Calculations on a two-dimensional (2D) nanosheet of S3SeV2 with HSEsol (remark: doubtful: the run may have ended in a false, metastable or unconverged electronic or spin state) yield a calculated band gap E_g of 1.00 eV.

Calculations on BCFe (No. 186) with LAK yield a calculated band gap E_g of 0.00 eV.

Calculations on famatinite Cu3S4Sb (No. 121) (-3% biaxial strain in the (100) plane) with r2SCAN meta-GGA yield a calculated band gap E_g of 0.00 eV. Measurements on unstrained Cu3S4Sb (famatinite, I-42m) find a band gap of 0.74 eV (298 K).

Calculations on Mo3N4W (No. 156) with r2SCAN meta-GGA yield a calculated band gap E_g of 0.00 eV.

With r2SCAN meta-GGA, we obtain for AgC2Sc (No. 129) (at 6 GPa) a calculated band gap E_g of 0.00 eV.

Calculations on BaNiS2 (No. 129) (+1% uniaxial strain along [110]) with MS2 yield a calculated band gap E_g of 0.00 eV.

With PBE+D3, we obtain for SeZn (No. 186) (on the lattice of ZnS) a calculated band gap E_g of 1.89 eV. As measured, unstrained SeZn (F-43m) has a band gap of 2.6 eV (300 K).

With HSE06 hybrid DFT, we obtain for CdMnTe2 (No. 123) (remark: not the ground state) a calculated band gap E_g of 0.00 eV. In the lab, CdMnTe2 (alloy, F-43m) shows a band gap of 2.1 eV (293 K, optical absorption edge).

With HSEsol, we obtain for AgCrSe4Zr (No. 10) a calculated band gap E_g of 0.59 eV.

Calculations on AlN3ScY (No. 44) with DFT-LDA yield a calculated band gap E_g of 0.38 eV.

Calculations on AsGa2P (No. 6) (-1.2% biaxial strain in the (010) plane) with HSE06@PBE yield a calculated band gap E_g of 1.79 eV. As measured, unstrained AsGa2P (alloy, F-43m) has a band gap of 2.0 eV (300 K).

Calculations on AlCu2GaO4 (No. 164) with SCAN yield a calculated band gap E_g of 1.63 eV. Measurements on CuAl0.5Ga0.5O2 (alloy, R-3m) find a band gap of 2.84 eV (optical absorption).

Calculations on cubic HfO2 (Fm-3m) with DFT-LDA yield a calculated band gap E_g of 3.75 eV. As measured, HfO2 (amorphous) has a band gap of 5.7 eV (electron energy loss spectroscopy).

Calculations on OSeZr (No. 216) (on the lattice of ZrOS) with DFT-LDA yield a calculated band gap E_g of 0.80 eV.

With DFT-LDA, we obtain for N2SiZn (No. 160) (-1.2% biaxial strain in the (0001) plane) a calculated band gap E_g of 0.92 eV.

Calculations on half-Heusler NiSbSc with HSE06 hybrid DFT yield a calculated band gap E_g of 0.41 eV. In experiments on NiSbSc (F-43m), the band gap is 0.38 eV (Arrhenius fit of resistivity).

With r2SCAN meta-GGA, we obtain for Al2InP3 (No. 156) a calculated band gap E_g of 1.58 eV.

With WC, we obtain for L12 Fe3Ni (-1% uniaxial strain along [001]) a calculated band gap E_g of 0.00 eV.

With DFT (PBEsol), we obtain for BiHfKLaO6 (No. 216) (on the lattice of KLaHfFeO6) a calculated band gap E_g of 0.00 eV.

Calculations on K6MnO4 (No. 186) (spins alternating (0001) planes) with HSE06 hybrid DFT yield a calculated band gap E_g of 1.54 eV.

Calculations on CoNiSi2 (No. 31) (+3.38% shear strain between [001] and [010]) with r2SCAN+rVV10 yield a calculated band gap E_g of 0.00 eV.

With MS2, we obtain for Pt5Ga3 (Cmmm) a calculated band gap E_g of 0.00 eV.

Calculations on As2B5Sb3 (No. 44) with PBE0@PBE yield a calculated band gap E_g of 1.86 eV.

Calculations on HfO4Si (No. 46) (+1% uniaxial strain along [100], other dimensions held) with HSE06@PBE yield a calculated band gap E_g of 6.15 eV. Experimentally, unstrained HfO4Si (amorphous) has a band gap of 6.0 eV.